Computed values

DFT (PBE) gives TiTa2NbC4 (space group R3m, rhombohedral) an average DOS within approximately ±0.4 eV of the Fermi level of 0.327 states/eV per atom.
DFT (PBE) predicts that a 2D sheet of Sb2Te3 has a theoretical largest gap near EF of 0.663 eV and a theoretical E_gap (HOMO-LUMO) of 0.663 eV.
HSE06 hybrid DFT predicts that a 2D sheet of MoSeTe (space group P3m1, trigonal) (2 layers) (remark: doubtful) has an ionisation energy of 5.85 eV.
DFT-LDA gives a (001)-oriented slab of AuCu5 (about 13 Å thick ({111} on the underlying cubic axes), with Ni for the outermost Cu) a vacuum work function of 5.43 eV.
DFT (PBEsol) predicts that As substituting for Se (site 2 of 5) in Na2Ge2Se5 (space group Cmcm) (1 in 20) has a theoretical largest gap near EF of 0.582 eV and a theoretical E_gap (HOMO-LUMO) of 0.000 eV.
DFT (PBE) gives the (110) surface of rock-salt TiN (space group Fm-3m) (10.4 Å film) an average DOS within approximately ±0.2 eV of the Fermi level of 0.478 states/eV per atom.
PBE+D3(BJ) predicts that the (001) facet of CuP2 (space group P2_1/c, monoclinic) (7.0 Å film) has an ionisation energy of 5.29 eV.
DFT-LDA gives the (110) facet of rutile (TiO2) (9.6 Å film) a theoretical direct gap Eg,dir of 1.452 eV. When bulk TiO2 (rutile, P42/mnm) is measured, the smallest direct gap is 3.2 eV.
DFT (PBEsol) predicts that a neutral In vacancy (site 3 of 3) in In3GaAl2N6 (space group P3m1) (36-atom cell) (remark: doubtful: the moment doesn't fit the electron count, so bands are partly filled on this k-mesh) has a total spin moment ms of the cell of 2.843 Bohr magnetons and a maximum spin magnetic moment on a single atom of 0.482 Bohr magnetons.
r2SCAN meta-GGA gives FeB-type YNi an a of 7.185 angstrom, a b-axis length of 4.073 angstrom and a length of lattice vector c of 5.490 angstrom. In experiments on it, a = 7.12 Å (single crystal, single-crystal rotation and Weissenberg X-ray photographs, on the paper's own axes).
DFT (PBEsol) gives the (10-10) facet of NiAs-type TiS (8.3 Å film) a surface energy γ of 1.35 J/m².
DFT (PBEsol) gives the (110) facet of NiCuAl2 (space group P4/mmm, tetragonal) (6.2 Å film) an average DOS within approximately ±0.2 eV of the Fermi level of 0.429 states/eV per atom.
DFT (PBE) predicts that a neutral Mo vacancy (V(Mo)) in MoAl5 (space group R-3c, rhombohedral) (48-atom cell, Al-rich) has an E_f of 1.45 eV.
WC predicts that a neutral Ru vacancy (V(Ru)) (next to 8 Al, 1 Cu and 5 Ru) in RuCuAl2 (space group Amm2, orthorhombic) (24-atom cell) has an average DOS within approximately ±0.4 eV of the Fermi level of 0.326 states/eV per atom.
DFT (PBEsol) gives C-site P (P(C)) (site 1 of 6) in TaSi5C6 (space group P3m1, trigonal) (16.7% P) (remark: doubtful: the average over energy may be far from the value at the Fermi level itself, and can even change the other way) an average DOS within approximately ±0.4 eV of the Fermi level of 0.178 states/eV per atom.
DFT (PBEsol) predicts that the (100) facet of ZrSiTe (space group P4/nmm, tetragonal) (7.4 Å film) has an average distance from each atom to its closest neighbor of 2.694 angstrom, a vertical distance between the film's topmost and bottommost nuclei of 5.888 angstrom and a min. internuclear distance of 2.468 angstrom.
DFT (PBEsol) gives the (001) surface of HfTa2C3 (space group Cmcm) (4.5 Å film) an average distance from each atom to its closest neighbor of 2.163 angstrom, a vertical distance between the film's topmost and bottommost nuclei of 2.327 angstrom and a min. internuclear distance of 2.126 angstrom.
DFT (PBEsol) predicts that the (110) facet of CsCl-type FeRh (8.4 Å film) (remark: doubtful) has an average DOS within approximately ±0.2 eV of the Fermi level of 0.807 states/eV per atom.
DFT-LDA predicts that MgSn3O4 (space group Pmm2) (remark: doubtful: it includes the strain energy of another functional's geometry) has a ΔHf of -1.77 eV atom⁻¹.
PET-MAD-S 1.6+D3(BJ) (machine-learned potential) predicts that a 2D sheet of AlIn3Se4 (space group P1, triclinic) (4 layers) has a cleaving energy of 0.39 J/m².
PBE+D3(BJ) predicts that a 2D sheet of Pb3SnO4 (space group Pm, monoclinic) (2 layers) (remark: doubtful) has an electron affinity χ of 3.30 eV.
DFT (PBEsol) predicts that YSc3In4Al4N12 (space group P3m1, trigonal) has an elastic stiffness c33 of 419.8 GPa, an elastic stiffness c44 of 105.7 GPa, a max. Γ phonon freq. (computed cell) of 676.6 cm⁻¹, an excess enthalpy over a mechanical mixture of P3m1 ScInAlN3 and P3m1 YInAlN3 of 8.088 meV per atom, a Poisson's ratio from the Hill-averaged bulk and shear moduli of 0.262 and a longitudinal wave velocity of the polycrystalline aggregate of 7.723 km/s.
RPBE predicts that wurtzite AlSb (space group P63mc) (remark: doubtful: it includes the strain energy of another functional's geometry) has a ΔHf of -0.18 eV atom⁻¹. In the lab, AlSb (zincblende, F-43m) shows a formation enthalpy of -50.2 kJ/mol, or -0.26 eV/atom (300 K).
EAM (force field) predicts that the (010) surface of TiAl2 (space group Cmmm) (18.2 Å film) has a surface energy γ of 1.09 J/m².